NaFeP2O7-II: theory against experiment

### Volume
| source | value | notes |
|---|---|---|
| experiment | 11.52 Å³/atom | 300 K, diffraction |
| r2SCAN+U | 11.75 Å³/atom | calculated |

### Néel temperature
| source | value | notes |
|---|---|---|
| experiment | 29.2 K | monoclinic, zero applied field, Moessbauer spectroscopy |
| r2SCAN+U | 33 K | calculated |